Experimentally, Fe (Im-3m) has a volume of 11.73 Å³/atom (diffraction). We ran MS-B86bl on α-elemental iron (FM configuration) and found that its volume is 11.1 Å^3/atom.
We ran WC on RhCo2Ni8 in C2/m (-2.4% equibiaxial strain in (010)) and found that its net magnetization is 0.83 μB/atom.